Task: estimate the GGA-PBEsol result for Ta2Br (C2/m) (on the lattice of Ta2Cl).
Answer: density of states within about 0.2 eV of the Fermi level 0.612 states/eV per atom and mean Fermi velocity 4.517 10⁵ m/s

Task: estimate the SCAN result for ordered Si2.5Ge0.5C2 (Imm2, no. 44) (-2.25% biaxial strain in the (001) plane).
Answer: density of states within about 0.2 eV of the Fermi level 0.086 states/eV per atom

Q: What does GGA-PBE give for Ta (Fm-3m)?
A: The density of states within about 0.2 eV of the Fermi level is 1.227 states/eV per atom, the mean Fermi velocity is 5.526 10⁵ m/s and the energy relative to the P42/mnm structure is 238.7 meV/atom.

Task: estimate the GGA-PBE result for CrCo2Al (Fm-3m).
Answer: density of states within about 0.2 eV of the Fermi level 0.910 states/eV per atom, mean Fermi velocity 1.349 10⁵ m/s, spin polarisation near the Fermi level 99.59 % and largest spin moment on one atom 1.444 μB

Task: estimate the GGA-PBEsol result for ordered W0.25Mo0.75N (P-3m1, no. 164) (-2.25% uniaxial strain along [0001], other dimensions held).
Answer: density of states within about 0.2 eV of the Fermi level 0.353 states/eV per atom, energy relative to the unstrained cell 13.96 meV/atom and uniaxial stress, positive in tension -20.00 GPa

Q: What does r2SCAN meta-GGA give for HfW2CN2 (P3m1, no. 156)?
A: The density of states within about 0.2 eV of the Fermi level is 0.416 states/eV per atom.

Task: estimate the GGA-PBEsol result for Ba2FeVO6 (Pmm2, no. 25).
Answer: density of states within about 0.2 eV of the Fermi level 0.268 states/eV per atom, spin polarisation near the Fermi level -39.75 % and largest spin moment on one atom 2.911 μB

Task: estimate the LAK result for Hf2ZrTiN4 (P2/m, no. 10) (-1.5% biaxial strain in the (001) plane).
Answer: density of states within about 0.2 eV of the Fermi level 0.383 states/eV per atom, energy relative to the unstrained cell 8.047 meV/atom and mean in-plane stress, positive in tension -7.159 GPa

Task: estimate the r2SCAN meta-GGA result for TiMoCo4 (F-43m, no. 216).
Answer: density of states within about 0.2 eV of the Fermi level 1.684 states/eV per atom

Task: estimate the PW91 result for ordered In0.5Ga0.5Se (P4/mmm, no. 123).
Answer: density of states within about 0.2 eV of the Fermi level 0.435 states/eV per atom, shear modulus (Hill average) 19.00 GPa, Young's modulus (Hill average) 50.87 GPa, elastic constant C11 75.22 GPa, elastic constant C12 37.84 GPa and elastic constant C13 41.73 GPa

Q: What does r2SCAN meta-GGA give for CaGa2 (P63/mmc, no. 194) (-1% biaxial strain in the (0001) plane)?
A: The density of states within about 0.2 eV of the Fermi level is 0.099 states/eV per atom, the energy relative to the unstrained cell is 1.822 meV/atom and the mean in-plane stress, positive in tension is -1.423 GPa.

Task: estimate the r²SCAN+rVV10 result for Pb2HfNbO6 (P4/mmm, no. 123) (+1.5% biaxial strain in the (001) plane).
Answer: density of states within about 0.2 eV of the Fermi level 0.373 states/eV per atom

Task: estimate the GGA-PBE result for PrAuCd (P63/mmc).
Answer: density of states within about 0.2 eV of the Fermi level 1.954 states/eV per atom, spin polarisation near the Fermi level 63.51 % and largest spin moment on one atom 2.104 μB

Q: What does revPBE give for Zr2CO (P4/mmm, no. 123)?
A: The density of states within about 0.2 eV of the Fermi level is 0.361 states/eV per atom and the mean Fermi velocity is 7.461 10⁵ m/s.

Q: What does vdW-DF-C09 give for FeCr2S2Se2 (C2/m, no. 12) (-0.8% biaxial strain in the (001) plane)?
A: The density of states within about 0.2 eV of the Fermi level is 0.563 states/eV per atom, the spin polarisation near the Fermi level is 79.08 % and the largest spin moment on one atom is 2.951 μB.

Q: What does AM05 give for NaMnP (P4/nmm)?
A: The density of states within about 0.2 eV of the Fermi level is 0.572 states/eV per atom, the spin polarisation near the Fermi level is -36.46 % and the largest spin moment on one atom is 1.435 μB.
Measurements on NaMnP (P4/nmm) find an ordered moment of 3.63 μB (powder, for Mn, 15 K, neutron diffraction).